HfTe in P-6m2
functional: r2SCAN
volume: 23.4 Å3/atom

GaAlSb (Ga content 24.4%) in F-43m, disordered solid solution
functional: r²SCAN+rVV10
volume: 29.0 Å3/atom

NiZn0.238Sc0.762Sb in F-43m, random alloy
functional: r2SCAN
volume: 18.4 Å3/atom

AlSbAs (As content 63.6%) in F-43m, disordered solid solution
functional: r²SCAN+rVV10
volume: 24.9 Å3/atom

ZrP2 (zirconium diphosphide) in Pnma
functional: r2SCAN
volume: 16.8 Å3/atom
experimental value: volume 16.69 Å³/atom (diffraction)

YOF (yttrium oxyfluoride) in Pnma
functional: r2SCAN
volume: 13.0 Å3/atom
experimental value: YOF (R-3m): volume 13.10 Å³/atom (diffraction)

V0.25Nb0.75Pt2 in Immm, disordered solid solution
functional: r2SCAN
volume: 15.5 Å3/atom

(Sc0.75Gd0.25)2O3 in Ia-3, disordered solid solution
functional: r2SCAN
volume: 12.8 Å3/atom

GdGa0.375Sc0.625O3 in Pnma, random alloy
functional: r2SCAN
volume: 12.0 Å3/atom

Ta2CSeS in P3m1
functional: r²SCAN+rVV10
volume: 16.6 Å3/atom

Ti5Ge1.5Ga1.5 in P63/mcm, random alloy
functional: r2SCAN
volume: 16.2 Å3/atom

HfZr3O8 in I-42m
functional: r2SCAN
volume: 11.2 Å3/atom